| Crystal | Space group | System | lab value | Theory | Remark | Result |
|---|---|---|---|---|---|---|
| In4N3Sb | Pm, no. 6 | - | - | GFN1-xTB (tight binding) | doubtful: it relaxed to a cell whose proportions differ from the given one's by over 8%; without LO-TO splitting | highest optical phonon frequency at Γ 438 1/cm |
| PtYMgGe2 | I-4m2, no. 119 | - | - | HSE06 | - | calculated band gap 0.0 eV |
| In6P3AsSb2 | P3m1, no. 156 | -1.5% uniaxial strain along [1-100] | - | WC | - | calculated band gap 0.0 eV |
| NaO4Cl | I-42m | - | NaO4Cl (orthorhombic, Cmcm): density 2.52 g/cm³ | r²SCAN | - | density 2.640 g/cc; mean nearest-neighbour distance 1.616 Å; unit-cell edge length a 4.938 Å; c 6.318 Å; avg. NN distance at the Na site (8 neighbors) 2.531 Å |
| VLaO4 | I4_1/a, no. 88 | - | VLaO4 (monazite, P21/c): highest zone-centre phonon 881 cm⁻¹ (infrared) | r²SCAN | without LO-TO splitting | highest optical phonon frequency at Γ 851 1/cm |
| InS | R-3m, no. 166 | - | InS (Pnnm): volume 23.29 Å³/atom (diffraction) | r2SCAN+D3(BJ) | - | mean atomic volume 26 Å³ per atom |
| monoclinic Ga2O3 | - | - | bulk modulus 202 GPa (β) | r²SCAN | - | bulk elastic modulus 184 GPa |
| Li2Sr2PAs | P-6m2 | - | - | HSE06 | - | formation energy from the elements -1.1 eV/atom |